{"compound": "hexagonal CsPb(CO3)F (cesium lead carbonate fluoride)", "space_group": "P-6m2", "method": "r²SCAN", "Cs 5p orbital occupancy per atom": 5.9, "Cs 5p-band center vs. VBM (occupied states) [eV]": -6.53, "Pb 6s orbital occupancy per atom": 1.9, "Pb 6s-band center vs. VBM (occupied states) [eV]": -5.53, "Pb 6p orbital occupancy per atom": 0.8, "Pb 6p-band center vs. VBM (occupied states) [eV]": -3.52}
{"compound": "rhombohedral YLaGeS", "space_group": "R3m", "method": "r2SCAN+rVV10", "interband contribution to ε2 at 3 eV": 8.5, "interband contribution to ε2 at 5 eV": 7.0}
{"compound": "orthorhombic Pd3HfSc2Ge3", "space_group": "Amm2", "method": "r²SCAN", "Ge 4s orbital occupancy per atom": 1.4, "centroid of the occupied Ge 4s PDOS (EF = 0) [eV]": -9.18, "Ge 4p orbital occupancy per atom": 3.2, "centroid of the occupied Ge 4p PDOS (EF = 0) [eV]": -3.17}
{"compound": "rhombohedral Pt2IrNi2", "space_group": "R-3m", "method": "r²SCAN", "V/N [Å³/atom]": 13.5}
{"compound": "tetragonal GaMoTa2", "space_group": "P4/mmm", "method": "r²SCAN", "absorption cross section per particle volume (C_abs/V) for a small sphere immersed in water, 400 to 700 nm [μm²/μm³]": 9.1, "absorption cross section per particle volume (C_abs/V) for a small sphere immersed in water, 700 to 1350 nm [μm²/μm³]": 3.8}
{"compound": "tetragonal SnAg4Mg5", "space_group": "P4/mmm", "method": "r²SCAN", "4d-projected local density of states at the Fermi level per eV per silver atom": 0.024, "5s-projected local density of states at the Fermi level per eV per tin atom": 0.072, "5p-projected local density of states at the Fermi level per eV per tin atom": 0.37}
{"compound": "Ni2W(CN)8", "space_group": "I4/mcm", "method": "r²SCAN", "heat of formation [eV/atom]": 0.34}
{"compound": "monoclinic Sr2GeO4 (strontium orthogermanate)", "space_group": "P2_1/m", "method": "r²SCAN", "elastic tensor component C44 [GPa]": 20.5, "elastic tensor component C55 [GPa]": 42.8, "elastic tensor component C66 [GPa]": 11.9, "elastic tensor component C15 [GPa]": -29.2, "elastic tensor component C25 [GPa]": -0.8, "elastic tensor component C35 [GPa]": -10.6}
{"compound": "Hf4Te5S", "space_group": "C2/m", "method": "r2SCAN+rVV10", "absorption cross section per particle volume (C_abs/V) for a small sphere immersed in water, 400 to 700 nm [μm²/μm³]": 16, "absorption cross section per particle volume (C_abs/V) for a small sphere immersed in water, 700 to 1350 nm [μm²/μm³]": 3.9}
{"compound": "cubic Sr(NO3)2 (strontium nitrate)", "space_group": "Pa-3", "method": "r²SCAN", "compression modulus [GPa]": 37, "experiment": "bulk modulus = 33.7 GPa (at 293 K)"}
{"compound": "tetragonal Pt4RuTa5", "space_group": "P4/mmm", "method": "r²SCAN", "average Ta Bader charge [e]": 1.14, "average Ru Bader charge [e]": -1.02, "average Pt Bader charge [e]": -1.17}
{"compound": "monoclinic Zn2Eu2P3", "space_group": "C2/m", "method": "r²SCAN", "compression modulus [GPa]": 66}
{"compound": "monoclinic ordered Mg0.625Zn0.375", "space_group": "C2/m", "method": "r²SCAN", "average Mg Bader charge [e]": 1.42, "average Zn Bader charge [e]": -2.37}
{"compound": "Cs4Pb3F10", "space_group": "I4/mmm", "method": "r2SCAN shifted to the HSE06 gap + SOC", "refractive index at 589 nm (E ⊥ c)": 1.74, "refractive index n in the crystallographic c direction at λ = 589 nm": 1.73}
{"compound": "monoclinic Y2CeLi3Te6", "space_group": "C2/m", "method": "r2SCAN+rVV10", "average Li Bader charge [e]": 0.91, "average Ce Bader charge [e]": 1.69, "average Y Bader charge [e]": 1.87, "average Te Bader charge [e]": -1.36}
{"compound": "triclinic C26H20N6", "space_group": "P-1", "method": "r2SCAN+rVV10", "me* (DOS) [m_0]": 7.2, "conduction-band effective DOS at 300 K [per cm³]": 4.9e+20, "CB1–CB2 separation [eV]": 0.00, "effective mass of holes [m_0]": 4.2, "DOS effective mass m*_DOS (holes) [m_0]": 3.9, "Nv at 300 K [per cm³]": 1.9e+20}